First-principles data

crystal  symmetry  system  theory  remark  calculated E_g^dir [eV]  measured
BaSr₅SSe₃Te₂  Cm, No. 8  -2.4% strain along [100], no Poisson relaxation  DD-RSH-CAM  -  3.344  -
InAl₂NP₂  I4̄m2, No. 119  -  HSE06 hybrid DFT  -  1.057  -
Sc4GaN5  Immm  -  HISS  -  2.480  -
AlBN₂  P4̄m2, No. 115  at 2.5 GPa  HSE06 hybrid DFT  -  4.457  -
SnTiSiGeO₇  P1, No. 1  in the SnHfSiGeO₇ lattice  HSE06 hybrid DFT  -  2.899  -
Sb₂S₃  P2₁/c, No. 14  -  r²SCAN+D4  -  1.868  Sb2S3 (Pnma): smallest direct gap = 1.72 eV (single crystal, optical absorption)
Ac4Se3STe2  Cm  +0.5% uniaxial strain along [010]  HSE06 hybrid DFT  -  3.034  -
wurtzite ZnTe  -  -  DD-r²SCANH  -  2.583  ZnTe (P63mc): band gap = 2.3 eV (nanostructure, micro-photoluminescence of single nanowires at room temperature)
Ga4PAs3  Pm  on the lattice of Al4PAs3  HSE06 hybrid DFT  -  1.530  Ga4PAs3 (alloy, F-43m): band gap = 1.72 eV (film, photoluminescence)
Cs₂AlF₅  P4/mmm, No. 123  -  HSE06 hybrid DFT  -  7.853  -
Mo₂CrS₂Se₄  P3m1, No. 156  -2% isotropic strain within the (0001) plane  HSE06 hybrid DFT  not the ground state; doubtful: the gap is so narrow that the bands may be crossed or inverted  0.102  -
Zn₄SeTe₃  Amm2, No. 38  -  HSE06 hybrid DFT  -  1.690  -
CsTlTiF₆  P312, No. 149  in the CsTlZrF₆ lattice  B3PW91  -  6.015  -
Mg₃CdTeS₃  R3m, No. 160  +1% strain along [112̄0], no Poisson relaxation  HSE06 hybrid DFT  -  2.533  -
CsAgS  P6₃/mmc, No. 194  in the RbAgS lattice  r²SCAN0  -  2.744  -
Al₃GaO₆  Pc, No. 7  -  HISS  -  7.593  Al3GaO6 (alloy, R-3c): band gap = 7.88 eV (film, XPS energy-loss onset)